Computed values

PBE+D3(BJ) run on Zn3CdSeS2Te in Pmm2, No. 25 finished: volume = 23.9 Å³/atom
DFT-PBEsol run on KF in Fm-3m, No. 225 finished: volume = 18.7 Å³/atom [expt.: volume = 19.11 Å³/atom (diffraction)]
PBEsol+U run on Hf2SrBaO6 in Cmmm, No. 65 finished: volume = 14.0 Å³/atom
DFT (LDA) run on GaAgCs2Cl6 in P-3m1, No. 164 finished: volume = 26.3 Å³/atom
DFT-PBEsol run on SnSiGe2 in P-4m2 finished: volume = 24.6 Å³/atom
WC run on rutile CrO2 in P42/mnm finished: volume = 9.3 Å³/atom [expt.: volume = 9.50 Å³/atom (diffraction)]
DFT-PBEsol run on NiMgF4 in Cmmm, No. 65 finished: volume = 10.9 Å³/atom
DFT-PBEsol run on LaRu3Si2 in P6/mmm finished: volume = 16.4 Å³/atom [expt.: LaRu3Si2 (P63/m): volume = 16.55 Å³/atom (diffraction)]
DFT-PBE run on delafossite CuInO2 finished: volume = 14.2 Å³/atom [expt.: volume = 13.60 Å³/atom (diffraction)]
PET-OMAD-S+D3(BJ) (machine-learned potential) run on Bi4Sb4Te3Se3 in Cm, No. 8 finished: volume = 28.7 Å³/atom
MACE-MPA-0 (machine-learned potential) run on NiPtGeSi in Pmn21, No. 31 finished: volume = 14.5 Å³/atom
DFT-PBE run on rock salt PbTe finished: volume = 35.8 Å³/atom [expt.: volume = 33.90 Å³/atom (diffraction)]
MEAM (force field) run on Ni7Co2Fe3 in P2/m, No. 10 finished: volume = 11.2 Å³/atom
DFT-r2SCAN run on Th3Na in Pm-3m, No. 221 finished: volume = 31.9 Å³/atom
PET-OMAD-S (machine-learned potential) run on SnPbGe2Bi4Te10 in P1, No. 1 finished: volume = 32.6 Å³/atom
PET-MAD-S 1.6 (machine-learned potential) run on NbHf5C6 in C2/m, No. 12 finished: volume = 12.2 Å³/atom
DFT-PBE run on MnFeB8 in P2/m finished: volume = 7.2 Å³/atom
PBE+D3(BJ) run on HfS3 in P21/m, No. 11 finished: volume = 19.8 Å³/atom
MACE-MPA-0 (machine-learned potential) run on HfLi2O3 in C2/m, No. 12 finished: volume = 10.8 Å³/atom
DFT (LDA) run on orthorhombic tridymite (SiO2) in C2221, No. 20 finished: volume = 12.9 Å³/atom [expt.: volume = 15.08 Å³/atom (diffraction)]
PET-OMAD-S (machine-learned potential) run on HfB2 in Cmmm, No. 65 finished: volume = 9.8 Å³/atom [expt.: HfB2 (P6/mmm): volume = 9.90 Å³/atom (diffraction)]
GFN1-xTB (tight binding) run on Ga2InAlP3As in Pm, No. 6 finished: volume = 23.0 Å³/atom
DFT-r2SCAN run on TaNbP2 in Imm2 finished: volume = 15.9 Å³/atom
r²SCAN+D3(BJ) run on AlBPN in I212121, No. 24 finished: volume = 11.1 Å³/atom